First-principles data

crystal	space group	case	measured	functional	remark	result
magnesium telluride MgTe	R3m, rhombohedral	biaxially strained by -1% in the (0001) plane	unstrained MgTe (P63mc): volume = 33.00 Å³/atom (diffraction)	PET-OMat-S (machine-learned potential)	-	V/N 34.1 Å³/atom
ramsdellite-type TiO2	-	-	volume = 11.43 Å³/atom (diffraction)	r2SCAN+rVV10	-	V/N 11.1 Å³/atom
strontium manganese tin oxide Sr2MnSnO6	I4/m, tetragonal	-	-	r2SCAN	without LO-TO splitting	highest-frequency Γ mode without LO–TO splitting 785 1/cm
manganese palladium oxide MnPd3O6	Cmmm, orthorhombic	-	-	MACE-MPA-0 (machine-learned potential)	-	Debye temperature from elastic constants 419.3 K